First-principles data

hexagonal NiHI in #194, -1.5% [0001] uniaxial strain by GGA-PBE → mean ε_trans 0.204 %
CuAlTe2 in I-42d, +2.4% uniaxial strain along [110] by revTPSS → computed VBM–CBM gap 1.17 eV; vs lab value: unstrained CuAlTe2 (I-42d): band gap 2.06 eV